| formula | symmetry | case | observed | theory | V/N [Å³/atom] |
|---|---|---|---|---|---|
| Cs2BeCrCl6 | P-1 | - | - | r²SCAN+rVV10 | 27.5 |
| KAgBi2O4 | C2/m | - | - | hybrid DFT (HSE06) | 20.6 |
| Rb3MnBr5 | Cmcm | - | - | r²SCAN+rVV10 | 32.6 |
| MnGaO3 | Cc | - | - | r²SCAN+U | 10.0 |
| Cs5CuN2 | Cmcm | - | - | r²SCAN+rVV10 | 44.7 |
| LaPtPb | P-62m | - | - | DFT (PBE) | 25.4 |
| Sr2RuCu3As4 | C222 | - | - | DFT (r2SCAN) | 19.7 |
| LiSbBr4 | P2/m | - | - | HSE06+D3 | 27.8 |
| Ca3Mn2Ge3O12 | I41/a | - | volume 11.68 Å³/atom (diffraction) | r²SCAN+U | 11.7 |
| ZnMnF5 | P-1 | - | - | DFT (r2SCAN) | 12.3 |
| LiCuFe2Se4 | P-42m | - | - | DFT (r2SCAN) | 22.6 |
| ReGa2Ge | P42/mnm | - | - | DFT (PBE) | 18.8 |
| Sc2O3 (scandium(III) oxide) | Fddd | - | Sc2O3 (Ia-3): volume 11.89 Å³/atom (296 K, diffraction) | DFT (PBE) | 13.0 |
| LiCrF4 | P21/c | - | - | r²SCAN+U | 10.5 |
| Ca6HfO8 | Fm-3m | - | - | hybrid DFT (HSE06) | 14.5 |
| La3ThO5N | Pm | - | - | hybrid DFT (HSE06) | 16.2 |
| Ba2NiRhO6 | Fm-3m | - | - | DFT (PBE) | 13.1 |
| La2ThN3Cl | R3m | - | - | r²SCANh | 20.3 |
| EuNiGe | P21/c | - | - | DFT (r2SCAN) | 20.3 |
| CsPbLuF6 | I4mm | - | - | DFT (PBE) | 20.6 |
| Lu2YPd2 | P3m1 | - | - | DFT (r2SCAN) | 23.8 |
| ordered K0.5Na0.5UO3 | Pmc21 | - | - | r²SCAN+U | 15.2 |
| Hg4OF2 | I-42d | - | - | r²SCAN+rVV10 | 20.2 |
| KZnSb | P63/mmc | - | volume 31.24 Å³/atom (diffraction) | DFT (r2SCAN) | 31.1 |
| TiAg | P4/nmm | - | TiAg (P4/mmm): volume 17.17 Å³/atom (diffraction) | DFT (r2SCAN) | 17.3 |
| AgVSe2 | Cm | - | - | r²SCAN+rVV10 | 20.9 |
| Si2H6ICl | Cm | - | - | r²SCAN+D4 | 18.2 |
| PtZn | I4/mmm | no spin | PtZn (P4/mmm): volume 14.40 Å³/atom (diffraction) | r²SCAN+rVV10 | 16.3 |
| BPH3F5 | P1 | - | - | r²SCAN+D4 | 10.8 |
| Na2CdO2 | Cc | - | - | DFT (r2SCAN) | 14.2 |
| K2NaVO4 | Ccc2 | - | - | DFT (r2SCAN) | 16.2 |
| La2Hg3Ga | P6/mmm | - | - | DFT (r2SCAN) | 26.0 |